Simulation summary

MnGe [P2_13] by HSE06 hybrid DFT => net magnetic moment μ 1.35 μB per atom; vs experiment: saturation moment per atom = 1 μB (cubic B20 (FeSi type), ceramic, high-field magnetisation)
Mn2Co4SiGe [P4/mmm] by PBEsol+SOC => net magnetic moment μ 1.25 μB per atom
TaMoIr2Co4 [Cmmm] by BEEF-vdW => net magnetic moment μ 0.14 μB per atom
VNb2WSe8 [Pmm2] by OFR2 (remark: doubtful) => net magnetic moment μ 0.18 μB per atom